DFT results

compound  symmetry  case  functional  average volume per atom [A^3/atom]  observed
Sr3Ti2NbO9  No. 123  -  SevenNet-l3i5 (machine-learned potential)  13  -
TiPdSi2  No. 31  +3% [100] uniaxial strain  PBE  15  -
NaBiTi2O6  No. 12  -  PBE  16  -
Ga2AlAs3  P3m1  -  r2SCAN+rVV10  23  -
Zn3P2O8  No. 15  +1.6% [010] uniaxial strain  PBE  14  unstrained Zn3P2O8 (C2/c): volume = 12.80 Å³/atom (diffraction)
antiperovskite Sr3PbO  No. 221  -  PBE+D3(BJ)  28  volume = 27.32 Å³/atom (diffraction)
Zr2Nb2MoC5  No. 166  (11-20) biaxial strain, ε = +3%  MACE-MPA-0 (machine-learned potential)  12  -
YSc2In2N5  R-3m  +2% uniaxial strain along [1-100]  PBEsol  12  -
Pd4Se  No. 114  -  PBE  16  -
Fe2CoPd3Ni2  No. 47  -  LDA  12  -
B2 RhFe  No. 221  -  PET-OMat-S (machine-learned potential)  14  volume = 13.41 Å³/atom (diffraction)
Pd2AuBi  No. 225  -  PET-MAD-S 1.6 (machine-learned potential)  18  -
Mg3Zn3Al4N8  No. 5  -  r2SCAN  11  -
TaN  P63/mmc  -1% biaxial strain in the (11-20) plane  SevenNet-l3i5 (machine-learned potential)  11  unstrained TaN (P63/mmc): volume = 9.89 Å³/atom (diffraction)
Pb2F2ClBr  No. 99  -1.5% [100] uniaxial strain  PBE  22  -
CSi7  I-42m  -  r2SCAN  17  -